Computed values

With MACE-MPA-0 (a learned potential that was trained on PBE), at its own relaxed structure and not DFT's, we obtain for alpha-zinc orthosilicate a V/N of 13.0 Å³ per atom. In experiments on it, the volume is 12.42 Å³/atom (diffraction).
Calculations on scheelite-type barium molybdate(VI) (I41/a) with DFT (LDA) yield a top Γ-point phonon frequency ν_max with the long-range dipole-dipole (LO-TO) correction of 915 1/cm.
Calculations on rock salt tin monotelluride with DFT (r2SCAN) yield an E_f of -0.26 eV/atom. Experiment gives it a formation enthalpy of -0.308 eV/atom.
With optB86b-vdW, we obtain for diopside (calcium magnesium disilicate) a unit-cell edge length a of 9.793 Å, a b lattice parameter of 8.911 Å, a c of 5.274 Å and a lattice angle β of 105.74 deg. When CaMgSi2O6 (C2/c) is measured, a = 9.747, b = 8.932, c = 5.249 Å (powder XRD, on the paper's own axes).
With r2SCAN+D4, we obtain for chalcopyrite copper aluminium disulphide an E_f of -0.97 eV/atom.
Calculations on Na2Zn3(SeO3)4 (C2/c) with hybrid DFT (HSE06) yield a calculated smallest direct gap of 5.33 eV.
Calculations on rock-salt MnO (Fm-3m) with LAK yield a TO phonon frequency at Γ of 232 1/cm. As measured, MnO (Fm-3m) has a zone-centre TO phonon of 262 cm⁻¹ (main resonance of two-oscillator fit, IR reflectivity oscillator fit).
With DFT (PBE), we obtain for calcium diiodide (CaI2) (P-3m1) a unit-cell edge length a of 4.544 Å and a c of 7.864 Å. Experimentally, CaI2 (P-3m1) has a = 4.48 Å (CdI2 type).
Calculations on molybdenum boron carbide (Mo2BC) (Cmcm) with DFT (PBE) yield an elastic constant C33 of 561 GPa, an elastic constant C44 of 173 GPa and an elastic constant C66 of 178 GPa.
Calculations on LaCu2 (P6/mmm) with DFT (PBEsol) yield an E_f of -0.17 eV/atom.
With r2SCANh, we obtain for tetragonal CsAuI3 perovskite (I4/mmm) an E_f of -0.86 eV/atom.
With PBE+D3, we obtain for potassium cadmium cyanide (K2Cd(CN)4) (Fd-3m) a modulus of elasticity in shear (isotropic) of 2.74 GPa, an E (polycrystalline average) of 7.75 GPa, an isotropic Poisson ratio ν of 0.416, an elastic constant C11 of 20.5 GPa, an elastic constant C12 of 12.8 GPa and an elastic constant C13 of 12.8 GPa.